Simulation summary

HSE run on ordered CdS0.75Se0.25 (space group Cm, monoclinic) finished: calculated minimum direct band gap = 1.831 eV
optB86b-vdW run on Mg2CdZn3S6 (space group P3m1) finished: calculated minimum direct band gap = 1.902 eV
DSH run on BaMgPF (space group P4/nmm), on the lattice of BaMgAsF finished: calculated minimum direct band gap = 3.011 eV
HSE run on AsCsK2 (space group Fm-3m, cubic) finished: calculated minimum direct band gap = 1.558 eV
HSE run on As2Mg2Zn (space group P3m1, trigonal) finished: calculated minimum direct band gap = 1.448 eV
HSE06+D3(BJ) run on SbS2 (space group C2), on the lattice of AsS2 finished: calculated minimum direct band gap = 1.748 eV
HSE12s run on ordered CaSe0.25Te0.75 (space group Cmmm, orthorhombic), [010] axis strained uniaxially by -3% finished: calculated minimum direct band gap = 2.259 eV
GGA-PBEsol run on FRbSe2Sn (space group P21/m, monoclinic) finished: calculated minimum direct band gap = 0.969 eV
HSE run on LuCuO2 (space group P63/mmc), -0.5% biaxial strain in the (10-10) plane finished: calculated minimum direct band gap = 4.107 eV
DD-r2SCANH run on ZnS (space group P3m1) finished: calculated minimum direct band gap = 3.910 eV; vs experimental value: ZnS (sphalerite, F-43m): band gap 3.6 eV (at Γ)
r²SCAN run on PbTe3Zn2 (space group Imm2, orthorhombic), using the HgZn2Te3 cell parameters finished: calculated minimum direct band gap = 1.794 eV
revM06 run on CGaLi (space group F-43m, cubic) finished: calculated minimum direct band gap = 4.538 eV
DD-PBE0 run on Mg3N2 (space group R-3c, rhombohedral), [0001] axis strained uniaxially by -1% finished: calculated minimum direct band gap = 2.429 eV; vs experimental value: unstrained Mg3N2 (Ia-3): band gap 2.8 eV
r²SCAN run on MgPbSnTe3 (space group Imm2, orthorhombic) finished: calculated minimum direct band gap = 1.051 eV
evGW@r2SCAN run on AlBN2 (space group Pc), +1% uniaxial strain along [001] finished: calculated minimum direct band gap = 5.147 eV
HSE run on As4CaPb2Zn (space group I-4, tetragonal) finished: calculated minimum direct band gap = 0.206 eV
r2SCAN+SOC run on AgAsLu2Se2 (space group I-4m2, tetragonal), using the AgIn2AsSe2 cell parameters finished: calculated minimum direct band gap = 1.985 eV
LDA run on BiInS2 (space group R3m, rhombohedral) finished: calculated minimum direct band gap = 0.369 eV
HSE run on BeGeSb2 (space group I-42d, tetragonal) finished: calculated minimum direct band gap = 0.961 eV
GGA-PBEsol run on Ba4O5Pb (space group I4, tetragonal) finished: calculated minimum direct band gap = 2.607 eV
DD-RSH-CAM run on BaGaH5 (space group P21, monoclinic) finished: calculated minimum direct band gap = 5.418 eV
HSE run on Cs2CaCd2S4 (space group C2/m), +1.2% uniaxial strain along [100] finished: calculated minimum direct band gap = 3.002 eV
DD-RSH-CAM run on NaTlS (space group P4/nmm), on the lattice of AgTlS finished: calculated minimum direct band gap = 2.350 eV
HSE run on FOY (space group P4/nmm, tetragonal) finished: calculated minimum direct band gap = 4.338 eV; vs experimental value: FOY (R-3m): band gap 7.2 eV (powder)
HSE run on ordered Pb2CdS1.5Se1.5 (space group C2/m, monoclinic), [010] axis strained uniaxially by +2.25% finished: calculated minimum direct band gap = 1.036 eV, energy difference ΔE with respect to the unstrained lattice = 2.765 meV atom⁻¹, σ_uniaxial (tensile > 0) = 1.514 GPa
HSE12s run on zinc-blende GaN finished: calculated minimum direct band gap = 3.217 eV; vs experimental value: band gap 3.23 eV (β, 300 K, direct)
HSE run on ordered Sr0.5Ca0.5O2 (space group C2, monoclinic), (001) plane strained biaxially by -3% finished: calculated minimum direct band gap = 5.624 eV, energy difference ΔE with respect to the unstrained lattice = 12.94 meV atom⁻¹, mean in-plane stress σ∥ (positive = tensile) = -4.876 GPa
PBEsol+U run on Li2ZnSiS2Se2 (space group C2) finished: calculated minimum direct band gap = 2.342 eV
vdW-DF2 run on AsBaFMg (space group P4/nmm, tetragonal) finished: calculated minimum direct band gap = 1.943 eV
optB88-vdW run on Sr3Ti2ZrO9 (space group P-3m1), -1.2% biaxial strain in the (0001) plane finished: calculated minimum direct band gap = 2.411 eV
GW (G0W0 from r2SCAN) run on CdSe3Zn2 (space group P3m1, trigonal), P = 1.5 GPa finished: calculated minimum direct band gap = 2.039 eV
vdW-DF3-opt1 run on Ba3HfSn2O9 (space group P-3m1) finished: calculated minimum direct band gap = 2.664 eV